DFT results

crystal	space group	theory	remark	result	measured
Ir$_{8}$Ni$_{12}$FeRe$_{2}$B$_{6}$(111)	Fm$\bar{3}$m	DFT (r2SCAN)	on the ReB3 side of (111), O next to Re, H to Ir	r²SCAN co-adsorption energy of adjacent H$_{2}$O fragments -1.34 eV	-
Ga$_{3}$BeCo$_{8}$WTa$_{3}$	Pm$\bar{3}$m	DFT (r2SCAN)	-	incompressibility 223 GPa	-
GaMn$_{2}$C MAX phase	-	DFT (r2SCAN)	-	maximum local moment m$_{max}$ 2.38 μ_B; magnetisation μ$_{0M}$ 0.00 T; absolute DOS spin polarization at E$_{F}$ 0.00 %; energy by which FM order is favored over the best competing order -21 meV per magnetic atom	GaMn2C (P63/mmc): ordered moment 1.51 μB (film, 150 nm, for Mn, 300 K, neutron diffraction)
Co$_{12}$WTa$_{3}$	Im$\bar{3}$m	DFT (r2SCAN)	-	incompressibility 262 GPa	-